DFT results

We ran r2SCAN on Ca3TlAs [Cmcm] and found that its volume is 31.8 Å³ per atom. When tetragonal Ti$_{2}$TaTc$_{2}$ [I4mm, No. 107] is calculated with r2SCAN+rVV10, the volume is 15.4 Å³ per atom. We ran PBE on orthorhombic LiAuS [Fddd, No. 70] and found that its volume is 19.5 Å³ per atom. In experiments on it, the volume is 18.69 Å³/atom (153 K, diffraction). We ran HSE06+D3 on CuInGeSe4 [I-4] and found that its volume is 24.3 Å³ per atom. When LiHoS2 [R-3m] is calculated with r2SCAN+rVV10, the volume is 19.8 Å³ per atom. When CaLa2Pt2 [P4/mbm] is calculated with PBE, the volume is 26.8 Å³ per atom. We ran r2SCAN+rVV10 on rhombohedral Rb$_{2}$NaAu$_{3}$Bi$_{2}$ [R$\bar{3}$m, No. 166] and found that its volume is 30.2 Å³ per atom. When gamma′-Fe$_{3}$PdN is calculated with r2SCAN, the volume is 11.4 Å³ per atom.